DFT results

Ga substituting for Si (next to 1 Hf, 2 Si, 4 Ti and 2 Zr) in HfZrTi2Si4 in P-1 (1 in 16) was studied in r²SCAN+D3(BJ)-ATM, where its average DOS within approximately ±0.4 eV of the Fermi level equals 0.350 states/eV per atom.
Within DFT-PBE, neutral Li_P in LiPSe₂ in Cc, #9 (+2.4% biaxial strain in the (100) plane of the ordered structure, 32-atom supercell, referenced to the pure elements) is found to have a formation enthalpy of -0.23 eV.
Within DFT-PBE, the (001) surface plane of ScZr₂C₃ in I4/mmm, #139 (13.8 Å thin film) is found to have a specific surface energy of 1.71 J m-2.
Within DFT-PBEsol, the (11-20) surface plane of In₅N₂As₃ in R3m, #160 (5.9 Å thin film) is found to have an EA of 4.55 eV.
The (100) surface plane of MgZnO₂ in C2/m, #12 (12.9 Å thin film) was studied in MACE-MPA-0 (machine-learned potential), where its specific surface energy equals 0.70 J m-2.
The (110) surface plane of In₂NP in Pmc2₁, #26 (13.3 Å thin film) was studied in SevenNet-l3i5 (machine-learned potential), where its specific surface energy equals 0.56 J m-2.
As substituting for O (site 2 of 4) in monoclinic AlNbO4 in C2/m (1 in 32) was studied in PW91 (remark: doubtful), where its computed occupied-unoccupied gap equals 0.478 eV.
Within r²SCAN+rVV10, the (001) surface plane of MoO₂ in Fd-3m, #227 (8.1 Å thin film) (remark: doubtful: it includes the strain energy of another functional's geometry) is found to have a specific surface energy of 0.02 J m-2.
Within rVV10, the (001) surface plane of RhTe₂ in Pa-3, #205 (12.9 Å thin film) is found to have an average DOS within approximately ±0.2 eV of the Fermi level of 0.496 states/eV per atom.
Within PET-OMat-S (machine-learned potential), the (10-10) surface plane of Ta₂N in P-3m1, #164 (8.1 Å thin film) is found to have a specific surface energy of 2.68 J m-2.
The (11-20) surface plane of Si₃CGe₂ in P3m1, #156 (7.3 Å thin film) was studied in AM05, where its E_vac − E_F equals 4.51 eV.
When bulk PbS0.5Se0.5 (alloy, Fm-3m) is measured, the band gap is 0.33 eV (300 K). The (110) surface plane of Pb₂SSe in P4/mmm, #123 (9.2 Å thin film) was studied in DFT-PBE, where its computed bandgap equals 0.76 eV.